DFT results

- triclinic thallium strontium zinc oxide (Tl2Sr11Zn23O36) (P1): DFT-HSE06 mean atomic volume 12.6 A^3/atom
- tetragonal tantalum tungsten nickel nitride (Ta3WNi2N) (I41/amd): DFT-r2SCAN mean atomic volume 13.4 A^3/atom
- orthorhombic thulium beryllium oxide (Tm2BeO4) (Pnma): DFT-r2SCAN mean atomic volume 12.4 A^3/atom
- trigonal iridium germanide (IrGe4) (P3121): DFT-r2SCAN mean atomic volume 17.5 A^3/atom
- cubic rhenium germanide (Re25Ge4) (I-43m): DFT-r2SCAN mean atomic volume 15.0 A^3/atom
- trigonal thorium aluminum carbide (ThAl4C4) (P-3m1): DFT-r2SCAN mean atomic volume 13.2 A^3/atom
- monoclinic AuSb16F47 (Cm): optB86b-vdW mean atomic volume 16.4 A^3/atom
- triclinic MgAg7BeIn23As16Se16 (P1): HSEsol mean atomic volume 27.1 A^3/atom
- Y5Bi2Te4 (R-3m): r²SCAN+rVV10 mean atomic volume 32.4 A^3/atom
- trigonal Ga2SbSe (P-3m1): r²SCAN+D4 mean atomic volume 26.9 A^3/atom
- trigonal Rb4Hf2B7N7F12 (P3): DFT-r2SCAN mean atomic volume 15.2 A^3/atom
- triclinic cadmium zinc tin nitride (CdZn3Sn4N8) (P1): r²SCAN+rVV10 mean atomic volume 13.9 A^3/atom
- cubic intermetallic W7Zn (Im-3m): DFT-r2SCAN mean atomic volume 15.6 A^3/atom
- VMn2C2 (Cmcm): DFT-r2SCAN mean atomic volume 9.7 A^3/atom
- RuRh2 (P-3m1): DFT-PBEsol mean atomic volume 13.5 A^3/atom
- rhombohedral Mg4N2S (R-3m): r²SCAN+rVV10 mean atomic volume 15.2 A^3/atom
- rhombohedral yttrium aluminum chromium fluoride (Y2AlCr2F15) (R-3c): DFT-r2SCAN mean atomic volume 13.8 A^3/atom
- trigonal sodium lithium rhodium fluoride (Na15LiRh8F48) (P3): DFT-r2SCAN mean atomic volume 12.9 A^3/atom
- rhombohedral Ba3SiO (R-3c): r²SCAN+rVV10 mean atomic volume 30.3 A^3/atom
- rhombohedral manganese scandium tantalum oxide (Mn2ScTaO6) (R3): r²SCAN+U mean atomic volume 11.6 A^3/atom
- ScTiSb (I4/mmm): r²SCAN+rVV10 mean atomic volume 20.8 A^3/atom
- trigonal gallium zirconium selenide (GaZrSe3) (P-3m1): r²SCAN+rVV10 mean atomic volume 25.1 A^3/atom
- Nd2AgHg3 (Fmmm): DFT-r2SCAN mean atomic volume 24.6 A^3/atom
- rhombohedral thallium scandium telluride (TlScTe2) (R-3m): r²SCAN+rVV10 mean atomic volume 31.2 A^3/atom
- Ba8Bi5Mg3O24 (Pm-3m): DFT-r2SCAN mean atomic volume 14.8 A^3/atom
- BiMn3(IO3)(SeO3)7 (P1): DFT-HSE06 mean atomic volume 15.9 A^3/atom
- orthorhombic rubidium zinc oxide (Rb2ZnO2) (Ibam): r²SCAN+rVV10 mean atomic volume 18.4 A^3/atom [experiment: Rb2ZnO2 (P21/c): volume 21.15 Å³/atom (diffraction)]
- triclinic Y7GeSi8O27N (P1): PBE0 mean atomic volume 12.5 A^3/atom
- KLiF2 (Cmcm): DFT-r2SCAN mean atomic volume 13.6 A^3/atom
- rhombohedral Cs3K(SO4)Te (R3m): DFT-HSE06 mean atomic volume 34.0 A^3/atom
- trigonal hafnium indium nitride (Hf2In2N) (P-3m1): DFT-r2SCAN mean atomic volume 18.5 A^3/atom
- orthorhombic intermetallic Ni2VPb (Pmm2): DFT-r2SCAN mean atomic volume 16.4 A^3/atom